Formula  Space group  System  Functional  Remark  Result  measured
CuAu-type copper gallium disulfide  -  -  DFT-LDA  -  calculated minimum direct energy gap 0.738 eV  CuGaS2 (chalcopyrite, I-42d): band gap 2.4 eV
CaCo2SiGe  I4mm  -  DFT (PBEsol)  -  formation energy per atom -0.6 eV per atom  -
ZrPd2Cd  Fm-3m  -  WC  doubtful: it includes the strain energy of another functional's geometry  formation energy per atom -0.6 eV per atom  -
NiRhAl2  P4/mmm  -  AM05  -  average volume per atom 13 Å³ per atom  -
NbInSn  Cmcm  -  vdW-DF-C09  -  calculated E_g 0.0 eV  -
Ca2YS3  P-3m1  -  HSEsol  -  density of electronic states g(E) within roughly 0.2 eV on either side of the Fermi level 0.199 states/eV per atom  -
Ag2ZnSnS4  I-42m  +1% biaxial strain in the (001) plane  BEEF-vdW  -  lowest optical-branch frequency at the BZ center (negative for an imaginary mode) 43.21 cm⁻¹  -
chalcopyrite BeGeAs2  -  -  r2SCAN meta-GGA  -  formation energy per atom -0.3 eV per atom  -
Rb6OTe2  P-3m1  -  r2SCAN meta-GGA  -  mean high-frequency relative permittivity 3.707; polarization-averaged long-wavelength refractive index 1.925  -
SrCuSeF  P4/nmm  -2% uniaxial strain along [110]  r2SCAN meta-GGA  without LO-TO splitting  top zone-centre optical mode 318 cm⁻¹  -
AgAu2PSe4  I222  under 1.5 GPa pressure  HISS  -  lowest optical-branch frequency at the BZ center (negative for an imaginary mode) -35.23 cm⁻¹  -
CsRbS  P63/mmc  -  DFT-LDA  -  average volume per atom 32 Å³ per atom  -
AlBiSe3  C2/m  -  N12  doubtful: it includes the strain energy of another functional's geometry  formation energy per atom -0.4 eV per atom  -
ZrZnGa2  P4/mmm  under 1.5 GPa pressure  SG4  without LO-TO splitting  top zone-centre optical mode 251 cm⁻¹  -
K2NaP  F-43m  -  DFT (PBEsol)  doubtful  total (electronic + ionic) dielectric constant 18  -
LaPt5Al2  I4/mmm  -  DFT-LDA  doubtful: it includes the strain energy of another functional's geometry  formation energy per atom -1.0 eV per atom  -